Computed values

HSE gives the TaVO5(010) surface (space group P21/m) (7.4-Å-thick slab) a VBM depth below vacuum of 7.7 eV.
GGA-PBE predicts that the (10-10) surface of HfSiO4 (space group P63mc) (5.1 Å film) has a VBM depth below vacuum of 7.6 eV.
HSE06@PBE predicts that the (101) surface of cadmium indium selenide (CdIn2Se4) (space group I-42m) (15.9-Å-thick slab) has a VBM depth below vacuum of 6.4 eV.
WC predicts that an ultrathin sheet of GST124 (GeSb2Te4) (remark: doubtful) has a VBM depth below vacuum of 4.6 eV.
Experimentally, HgTe (F-43m) has an ionisation energy of 5.5 eV (photoelectric threshold). GGA-PBE gives the (10-10) surface of cinnabar HgTe (space group P3121) (6.8 Å film) a VBM depth below vacuum of 4.8 eV.
PBE+D3(BJ) gives an ultrathin sheet of alpha-titanium nitride bromide (N = 2 layers) a VBM depth below vacuum of 6.2 eV.
LDA gives an ultrathin sheet of MnReS4 (space group P-1) (N = 2 layers) (remark: doubtful) a VBM depth below vacuum of 5.7 eV.
HSE06@PBE predicts that the InGaAlAs3(100) surface (space group Imm2) (4.1-Å-thick slab) has a VBM depth below vacuum of 5.5 eV.
GGA-PBE predicts that the Nb2S5(100) surface (space group C2) (7.8-Å-thick slab) has a VBM depth below vacuum of 6.4 eV.
LDA predicts that an ultrathin sheet of 3R-zirconium dichloride (space group R3m) (N = 3 layers) (remark: doubtful) has a VBM depth below vacuum of 4.1 eV.
As measured, MgO (Fm-3m) has an ionisation energy of 9.1 eV (UPS). GGA-PBE gives the wurtzite magnesium oxide(11-20) surface (9.9-Å-thick slab) a VBM depth below vacuum of 5.7 eV.
HSE gives the (11-20) surface of SnGe2SeTe2 (space group P3m1) (8.5 Å film) a VBM depth below vacuum of 5.1 eV.
HSE06@PBE gives the (110) surface of sodium carbide (NaC) (space group I41/acd) (11.9-Å-thick slab) a VBM depth below vacuum of 5.9 eV.
GGA-PBEsol gives the (001) surface of hafnium oxysulfide (HfOS) (space group P213) (8.5-Å-thick slab) a VBM depth below vacuum of 5.2 eV.
HSE06@PBE gives the (11-20) surface of alpha-LiAlO2 (space group R-3m) (5.7 Å film) a VBM depth below vacuum of 7.3 eV.
r²SCAN+D3(BJ) predicts that an ultrathin sheet of α-titanium trichloride (N = 2 layers) has a VBM depth below vacuum of 5.6 eV.
HSE06@PBE predicts that the matlockite-type BaFCl(100) surface (space group P4/nmm) (11.1-Å-thick slab) has a VBM depth below vacuum of 7.1 eV.
r²SCAN predicts that a sheet of GeBi2Te4 (space group R-3m) (2 layers) has a VBM depth below vacuum of 5.0 eV.
GGA-PBEsol predicts that the BaClBr(100) surface (space group P4/nmm) (4.9-Å-thick slab) has a VBM depth below vacuum of 7.6 eV.
PBE+D4 predicts that the MgCdTe2(11-20) surface (space group P3m1) (4.6-Å-thick slab) has a VBM depth below vacuum of 5.8 eV.
HSE06@PBE gives an ultrathin sheet of Mg2ZnCl6 (space group C2/m) (layer number N = 1) a VBM depth below vacuum of 9.0 eV.
GGA-PBE gives the Ca4Sb2Se(11-20) surface (space group P-6m2) (9.9-Å-thick slab) a VBM depth below vacuum of 1.4 eV.
HSE predicts that the CdZnSeTe(11-20) surface (space group R3m) (4.3-Å-thick slab) has a VBM depth below vacuum of 6.1 eV.
HSE predicts that an ultrathin sheet of GeSSe (space group P3m1) (N = 2 layers) (remark: doubtful: the step to a band edge, which was taken from another method's bands, may not hold here) has a VBM depth below vacuum of 6.5 eV.
PBEsol+D3 gives an ultrathin sheet of indium monoselenide (InSe) (space group R3m) (N = 3 layers) a VBM depth below vacuum of 5.5 eV.
HSE06@PBE gives the CdZnTe2(110) surface (space group I-42d) (8.9-Å-thick slab) a VBM depth below vacuum of 5.7 eV.
GGA-PBE predicts that the (110) surface of CsLiCrO4 (space group F-43m) (14.5 Å film) (remark: doubtful) has a VBM depth below vacuum of 6.3 eV.
In the lab, ZrS2 (P-3m1) shows an ionisation energy of 6.9 eV (single crystal, (001) face, photoemission threshold). r²SCAN predicts that the (100) surface of zirconium disulfide (ZrS2) (space group Pca21) (12.8-Å-thick slab) has a VBM depth below vacuum of 4.4 eV.
GGA-PBEsol gives the MgS2(11-20) surface (space group R-3m) (21.9-Å-thick slab) a VBM depth below vacuum of 5.1 eV.
GGA-PBEsol predicts that the 4H-germanium(0001) surface (13.2-Å-thick slab passivated with hydrogen) has a VBM depth below vacuum of 4.3 eV.
GGA-PBEsol predicts that the thortveitite-type zinc pyrovanadate(110) surface (15.1-Å-thick slab) has a VBM depth below vacuum of 7.4 eV.
GGA-PBEsol gives the Cs2NaFeF6(110) surface (space group Fm-3m) (12.3-Å-thick slab) a VBM depth below vacuum of 5.7 eV.